Computed values

1. SnTaBa<sub>2</sub>O<sub>6</sub> (space group P4/mmm, tetragonal), P = 8 GPa: r2SCAN lattice constant a 4.085 Å, lattice constant c 8.173 Å, density 8.161 g/cm³, mean distance to the nearest neighbour 2.188 Å, shortest distance from O to its first shell of neighbours 1.965 Å, longest distance from O to its first shell of neighbours 2.043 Å
2. CaAl2As2 (space group R-3m): r2SCAN lattice constant a 3.977 Å, lattice constant c 25.50 Å, density 3.478 g/cm³, mean distance to the nearest neighbour 2.615 Å
3. titanium monoarsenide (space group P6<sub>3</sub>/mmc, hexagonal): r2SCAN lattice constant a 3.641 Å, lattice constant c 12.04 Å, density 5.902 g/cm³, mean distance to the nearest neighbour 2.560 Å, shortest distance from Ti to its first shell of neighbours 2.534 Å, longest distance from Ti to its first shell of neighbours 2.639 Å [measured: a = 3.64, c = 12.06 Å (powder)]
4. SrKSb (space group P6<sub>3</sub>/mmc, hexagonal): r2SCAN lattice constant a 5.837 Å, lattice constant c 7.200 Å, density 3.885 g/cm³, mean distance to the nearest neighbour 3.447 Å